First-principles data

| Crystal | Space group | Case | experiment | Method | Result |
|---|---|---|---|---|---|
| inverse perovskite OPbSr3 | - | biaxial ε∥ = +1%, (110) plane | unstrained OPbSr3 (Pm-3m): volume 27.32 Å³/atom (diffraction) | r²SCAN | mean atomic volume 28.0 A^3/atom |
| tetragonal AGSe | P-4m2 | - | AgGaSe2 (I-42d): formation enthalpy -239.4 kJ/mol (298 K, EMF) | r²SCAN | heat of formation -0.51 eV per atom |
| rhombohedral In4SSe3 | R3m | biaxial ε∥ = -1%, (0001) plane | - | r²SCAN | calculated band gap Eg 1.10 eV |
| SrLaAgIn | F-43m | - | - | LAK | heat of formation -0.43 eV per atom |
| rhombohedral potassium sodium lead bromide (KNaPb2Br6) | R3 | +0.8% uniaxial strain parallel to [1-100] | - | GGA-PBEsol | mean atomic volume 35.2 A^3/atom |
| trigonal indium gallium aluminum arsenide (InGaAlAs3) | P3m1 | - | - | N12 | heat of formation -0.25 eV per atom |
| tetragonal V3MoRu2 intermetallic | P4/mmm | - | - | GGA-PBEsol | lowest q = 0 optical phonon frequency ν_opt (minus sign if imaginary) 108.7 cm-1; phonon-limited basal-plane resistivity at room temperature 45.77 uOhm cm; phonon-limited electrical resistivity ρc at room temperature 55.97 uOhm cm; electron-phonon coupling parameter 0.860; electronic mean free path at room temperature 3.677 nm |
| orthorhombic calcium lead fluoride (CaPb2F6) | Immm | - | - | GGA-PBEsol | heat of formation -2.87 eV per atom |